First-principles data

| Compound | Symmetry | System | Method | Result | lab value |
|---|---|---|---|---|---|
| cubic TaRuCoGa | F4̄3m, cubic | - | DFT (PBEsol) | unit-cell parameter a 6.025 angstrom; ρ 12.47 g cm⁻³; average nearest-neighbor distance ⟨d_NN⟩ 2.609 angstrom; minimum distance from Co to its nearest neighbors 2.609 angstrom; maximum first-shell bond length around cobalt 2.609 angstrom | - |
| rhombohedral Be₂BO₃H | R3̄c, rhombohedral | -1.5% (0001) biaxial strain | HSE06 hybrid DFT | unit-cell parameter a 4.369 angstrom; lattice parameter c 23.76 angstrom; ρ 1.974 g cm⁻³; average nearest-neighbor distance ⟨d_NN⟩ 1.401 angstrom; minimum distance from Be to its nearest neighbors 1.457 angstrom; maximum first-shell bond length around beryllium 1.595 angstrom | - |
| monoclinic yttrium(III) oxide | C2/m, monoclinic | +3% (010) biaxial strain | r2SCAN meta-GGA | unit-cell parameter a 14.37 angstrom; b-axis length 3.416 angstrom; lattice parameter c 8.873 angstrom; ρ 5.248 g cm⁻³; average nearest-neighbor distance ⟨d_NN⟩ 2.256 angstrom; minimum distance from Y to its nearest neighbors 2.220 angstrom | Y2O3 (C2/m): a = 13.892, b = 3.494, c = 8.614 Å (synchrotron powder XRD, on the paper's own axes); unstrained Y2O3 (monoclinic, C2/m): density = 5.41 g/cm³ (theoretical (X-ray) density) |
| triclinic C₆Al₂Cl₁₀N₂S₄ | P1̄, triclinic | uniaxial [001] strain of +1% | HSE06+D3 | unit-cell parameter a 7.197 angstrom; b-axis length 7.338 angstrom; lattice parameter c 11.44 angstrom; ρ 1.913 g cm⁻³; average nearest-neighbor distance ⟨d_NN⟩ 1.758 angstrom; minimum distance from S to its nearest neighbors 1.543 angstrom | C6Al2Cl10N2S4 (P-1): a = 7.202, b = 7.229, c = 11.284 Å (293 K, X-ray diffraction, on the paper's own axes) |